Calculated properties

SevenNet-0 (machine-learned potential) gives LiCu2SbS4 in I-42m a volume of 20.4 Å³/atom. PBEsol gives Hf2Si in P63/mmc a volume of 17.8 Å³/atom. r²SCAN+rVV10 gives NiCuAg3 in Cm (at 16 GPa) a volume of 13.2 Å³/atom. PBEsol predicts that La2Rh3Zn in R-3m has a volume of 18.3 Å³/atom. r2SCAN gives ZnAlBO4 in I-4 a volume of 10.1 Å³/atom. HISS+SOC predicts that Mg2Nb2S7 in C2/m has a volume of 24.7 Å³/atom. r²SCAN+SOC predicts that Hf2Nb2Ga in I4/mmm has a volume of 18.8 Å³/atom. rigid-ion Morse (force field) predicts that tetragonal rutile SnO2 (+2.4% biaxial strain in the (110) plane) has a volume of 12.4 Å³/atom. In the lab, unstrained SnO2 (P42/mnm) shows a volume of 11.91 Å³/atom (diffraction).